Compound; Symmetry; System; Theory; Result; observed
orthorhombic MoO3; Cmcm, #63; (010) plane strained biaxially by +1%; rev-vdW-DF2; "a-axis length 3.805 angstrom; length of lattice vector b 14.23 angstrom; unit-cell parameter c 3.785 angstrom; ρ 4.666 g/cc; average nearest-neighbor distance 1.809 angstrom; shortest bond length from Mo to its first coordination sphere 1.679 angstrom"; unstrained MoO3 (Pnma): density = 4.7 g/cm³ (298 K)
Cs2SnGeBr3Cl3; Pmmm; -; PBEsol; "a-axis length 5.477 angstrom; length of lattice vector b 5.634 angstrom; unit-cell parameter c 10.69 angstrom; ρ 4.043 g/cc; average nearest-neighbor distance 2.920 angstrom; shortest bond length from Cl to its first coordination sphere 2.585 angstrom"; -
orthorhombic CrCs7As4; Pmn21, #31; -; PBE; "a-axis length 10.97 angstrom; length of lattice vector b 13.02 angstrom; unit-cell parameter c 8.892 angstrom"; -
orthorhombic IrTiO4; Cmmm, #65; -; PBEsol; "a-axis length 6.410 angstrom; length of lattice vector b 6.449 angstrom; unit-cell parameter c 3.059 angstrom; ρ 7.985 g/cc; average nearest-neighbor distance 1.969 angstrom; shortest bond length from Ir to its first coordination sphere 1.969 angstrom"; -
hexagonal ordered Cr2Ga0.5Al0.5C; P-6m2, #187; -; PBEsol; "a-axis length 2.826 angstrom; unit-cell parameter c 12.51 angstrom; ρ 6.311 g/cc; average nearest-neighbor distance 2.117 angstrom"; -
Bi2Se2Te; -; ultrathin sheet; PBE; "a-axis length 4.265 angstrom; average nearest-neighbor distance 2.965 angstrom; geometric thickness (center to center of the outermost atoms) 7.308 angstrom; shortest bond length from Te to its first coordination sphere 3.262 angstrom; distance from tellurium to the furthest atom in its first coordination sphere 3.262 angstrom"; -
trigonal Ge2Ti2Te5; P-3m1, #164; (11-20) plane strained biaxially by -0.75%; rev-vdW-DF2; "a-axis length 3.795 angstrom; unit-cell parameter c 18.40 angstrom; ρ 6.324 g/cc; average nearest-neighbor distance 2.812 angstrom; shortest bond length from Ge to its first coordination sphere 2.900 angstrom; distance from germanium to the furthest atom in its first coordination sphere 2.902 angstrom"; -
Sb4Se3SI4; Pm; -1% uniaxial strain along [100]; PBE+D3(BJ); "a-axis length 8.501 angstrom; length of lattice vector b 4.100 angstrom; unit-cell parameter c 10.36 angstrom; ρ 5.809 g/cc; average nearest-neighbor distance 2.793 angstrom; shortest bond length from Se to its first coordination sphere 2.641 angstrom"; -
PtPd2NiSi4; Pm; +1% uniaxial strain along [010]; PBEsol; "a-axis length 5.438 angstrom; length of lattice vector b 3.508 angstrom; unit-cell parameter c 5.876 angstrom; ρ 8.579 g/cc; average nearest-neighbor distance 2.374 angstrom; shortest bond length from Pt to its first coordination sphere 2.356 angstrom"; -
SnSiO4; P21; at 2.5 GPa; PBEsol; "a-axis length 4.113 angstrom; length of lattice vector b 4.119 angstrom; unit-cell parameter c 8.531 angstrom; ρ 4.844 g/cc; average nearest-neighbor distance 1.774 angstrom; shortest bond length from Si to its first coordination sphere 1.636 angstrom"; -
vacancy-ordered double perovskite PdRb2I6; -; -1.5% axial strain in the [111] direction; PBEsol; "a-axis length 11.02 angstrom; ρ 5.157 g/cc; average nearest-neighbor distance 2.943 angstrom; shortest bond length from Rb to its first coordination sphere 3.867 angstrom; distance from rubidium to the furthest atom in its first coordination sphere 3.922 angstrom; avg. transverse strain εT 0.439 %"; unstrained PdRb2I6 (Fm-3m): a = 11.185 Å (diffraction)
orthorhombic VWS3Te; Pmn21, #31; -; PBE+D3(BJ); "a-axis length 3.245 angstrom; length of lattice vector b 5.590 angstrom; unit-cell parameter c 12.37 angstrom; ρ 6.788 g/cc; average nearest-neighbor distance 2.419 angstrom"; -
CuPt-ordered Ga0.5Al0.5As; -; -; PBE; "a-axis length 4.068 angstrom; unit-cell parameter c 19.92 angstrom; ρ 4.303 g/cc; average nearest-neighbor distance 2.487 angstrom; shortest bond length from As to its first coordination sphere 2.484 angstrom; distance from arsenic to the furthest atom in its first coordination sphere 2.500 angstrom"; -
tetragonal Al8Fe4Hf; I4/mmm, #139; -; PBE; "a-axis length 8.567 angstrom; unit-cell parameter c 4.971 angstrom"; -
monoclinic AlGaIn4P6; Pm, #6; -3% axial strain in the [100] direction; PBE; "a-axis length 6.900 angstrom; length of lattice vector b 4.147 angstrom; unit-cell parameter c 10.11 angstrom; ρ 4.261 g/cc; average nearest-neighbor distance 2.455 angstrom; shortest bond length from P to its first coordination sphere 2.386 angstrom"; -
tetragonal Bi2MnCa; P4/nmm, #129; (110) plane strained biaxially by -1%; PBEsol; "a-axis length 4.435 angstrom; unit-cell parameter c 10.43 angstrom; ρ 8.310 g/cc; average nearest-neighbor distance 2.981 angstrom; shortest bond length from Mn to its first coordination sphere 2.770 angstrom; distance from manganese to the furthest atom in its first coordination sphere 2.770 angstrom"; unstrained Bi2MnCa (P4/nmm): a = 4.5, c = 11.08 Å